PET-OMAD-S (machine-learned potential) predicts that a P substitutional on Se (PSe) (next to 2 Ti and 1 Zr) in Se2 Te2 Ti1 Zr1 in Pm (1 in 8) (remark: doubtful: it includes the strain energy of another functional's geometry) has a substitution energy of 1.32 eV.
PBEsol gives a Sn substitutional on Ti (SnTi) (site 1 of 2) in Ba1 O6 Sr1 Ti2 in R3m (1 in 6) a lattice constant a of 5.611 Å, a lattice constant c of 13.77 Å, a mean distance from the doped site to its 6 nearest neighbours of 2.052 Å and a change in volume per atom of 1.354 %.
LDA gives the (100) surface of Ag3Al in Pmmn (4.6 Å film) (remark: doubtful) a work function of 4.58 eV.
PBEsol predicts that a Bi substitutional on Sn (BiSn) in Cu2 Mg1 Sn1 in P6₃/mmc (1 in 6) (remark: doubtful: it includes the strain energy of another functional's geometry) has a substitution energy of 0.89 eV.
CHGNet 0.3.0 (machine-learned potential) gives a (110)-oriented surface of fcc Ag (7.1 Å film) a surface energy of 0.63 J/m2. Experimentally, Ag (Fm-3m) has a mean surface energy of 1.14 J/m² (crystal-vapour).
r²SCAN+D3(BJ) predicts that rhombohedral P has a volume of 15.4 Å³/atom. Measurements on P (Cmce) find a volume of 19.03 Å³/atom (293 K, diffraction).
rev-vdW-DF2 gives Te4 Ti1 W1 in P-6m2 a lattice constant a of 3.622 Å and a lattice constant c of 13.82 Å.
PBEsol gives the (001) surface of Al4GeO8 in C2/m (22.7 Å film) a surface energy of 1.66 J/m2.
PET-OMAD-S (machine-learned potential) predicts that ScAlN2 in Pmn21 has a volume of 11.6 Å³/atom.
MACE-MPA-0+D3(BJ) (machine-learned potential) gives a sheet of Au2WS4 in P-42m (1 layer) a cleavage energy of 0.47 J/m2.
revPBE gives a (001)-oriented surface of FeB-type HfSi in Pnma (7.8 Å film) a density of states within about 0.2 eV of the Fermi level of 0.772 states/eV per atom.
PET-MAD-S 1.6 (machine-learned potential) predicts that Ba1 Sr3 in Fm-3m has a bulk modulus of 11 GPa.
PBEsol gives neutral O at an interstitial site (Oᵢ) in B1 ZrN (32-atom cell, Zr-rich) a defect formation energy of -0.19 eV.
PBE gives a (110)-oriented surface of B2 LaZn (8.0 Å film) a surface energy of 0.76 J/m2.
r2SCAN predicts that Al substituting for Si (site 1 of 2) in Pd6GeSi2 in P3 (1 in 6) has a density of states within about 0.4 eV of the Fermi level of 0.248 states/eV per atom.
PBE gives Cu1 Pt1 Sn2 in P-3m1 a density of states within about 0.2 eV of the Fermi level of 0.349 states/eV per atom and a mean Fermi velocity of 9.325 10⁵ m/s.
LDA predicts that a two-dimensional crystal of O4 Pb1 Sn3 in Amm2 (1 layer) has a cleavage energy of 0.49 J/m2.
r2SCAN predicts that Ba substituting for Sr in SrHfP2 in R-3m (1 in 7) has a density of states within about 0.4 eV of the Fermi level of 0.118 states/eV per atom.
r2SCAN predicts that a neutral Ta-on-Mo antisite (14-fold site) in Ta3WMo2 in Amm2 (36-atom cell) has a density of states within about 0.4 eV of the Fermi level of 0.704 states/eV per atom.
PBE predicts that Al2 Nb1 O8 Ta1 in Cm (remark: doubtful) has a hole mass (harmonic mean over directions) of 1.372 m_e.
Stillinger-Weber (force field) predicts that Hg4 S1 Te3 in P-43m has a transverse speed of sound in a polycrystal of 1.405 km/s and an elastic Debye temperature of 149.1 K.
PET-OMat-S (machine-learned potential) gives a neutral As antisite on the Nb site (AsNb) (next to 2 As and 4 P) in As1 Nb2 P1 in Imm2 (36-atom cell, from the pure elements) a defect formation energy of 3.11 eV.
r2SCAN predicts that a (100) film of InSb (about 12 Å thick) has a work function of 4.47 eV.
PBEsol predicts that a (11-20)-oriented surface of Cd1 N1 Sb1 Si1 in P3m1 (7.8 Å film) (remark: doubtful: it includes the strain energy of another functional's geometry) has a surface energy of 0.40 J/m2.
LDA predicts that S3 Sn2 Te1 in P3m1 has a density of states within about 0.4 eV of the Fermi level of 0.261 states/eV per atom.
PBEsol predicts that the (010) surface of In3PAsSb in Cm (8.7 Å film) has an electron affinity of 3.93 eV.
PBEsol gives a thin (110)-oriented layer of Ir1 Ru1 (about 8 Å thick ({100} on the underlying cubic axes)) a density of states within about 0.2 eV of the Fermi level of 1.227 states/eV per atom.
r2SCAN gives O1 Rb1 in Immm an energy of formation of -1.17 eV/atom. When O1 Rb1 (Immm) is measured, the formation enthalpy is -472 kJ/mol for Rb2O2 (298 K).
MACE-MPA-0 (machine-learned potential) predicts that O3 S3 Y4 in Pnc2 has a volume of 20.8 Å³/atom.
r2SCAN gives LaScTaNbO8 in Cm a mean electron mass of 1.77 m_e.
PBE+D3(BJ) gives the (001) surface of MgO in Fm-3m (8.5 Å film) (remark: doubtful: it includes the strain energy of another functional's geometry) a surface energy of 1.38 J/m2. Experiment gives it a surface energy of 1.2 J/m² ((001) face, extrapolated to 0 K, cleavage or contact angle).
HSE06@PBE predicts that a two-dimensional crystal of I3 La1 in R-3 (2 layers) has an ionization energy of 7.30 eV.